Q: What does DFT (PBE) give for beta-Si3N4 [P63/m] (+2.4% uniaxial strain along [0001], other dimensions held)?
A: The theoretical minimum direct energy gap is 4.097 eV.
Experimentally, unstrained Si3N4 (Fd-3m) has a band gap of 4.85 eV (powder, soft X-ray emission and absorption).

Q: What does r²SCANh give for MgCaAsBr [Pmm2] (at 2 GPa)?
A: The theoretical minimum direct energy gap is 0.268 eV.

Task: estimate the HSE06@PBE result for AlB2N3 [Cmc21] (at 8 GPa).
Answer: theoretical minimum direct energy gap 6.116 eV

Q: What does DFT (PBE) give for Zn3CdSnSiO8 [R3m]?
A: The theoretical minimum direct energy gap is 1.162 eV.